Within DFT-LDA, AuCu3-type Ga₃Np is found to have a maximum site-projected spin moment of 3.362 μB. In the lab, Ga3Np (Pm-3m) shows an ordered moment of 1.5 μB (for Np, Mössbauer spectroscopy).
PbZn7O8 in P3m1 (+4.5% biaxial strain in the (0001) plane) was studied in PET-OMAD-S (machine-learned potential), where its energy difference ΔE with respect to the unstrained lattice equals 27.33 meV atom⁻¹ and its average in-plane normal stress (+ tensile, − compressive) equals 7.338 GPa.
PbZnCdMgS₄ in I4̄, No. 82 was studied in r2SCAN meta-GGA, where its mean atomic volume equals 25.1 Å³/atom.
AlCo₂AgTe₄ in I4̄2m, No. 121 was studied in DFT-LDA (remark: not the ground state; doubtful), where its DOS within ~0.2 eV of EF equals 0.883 states/eV per atom.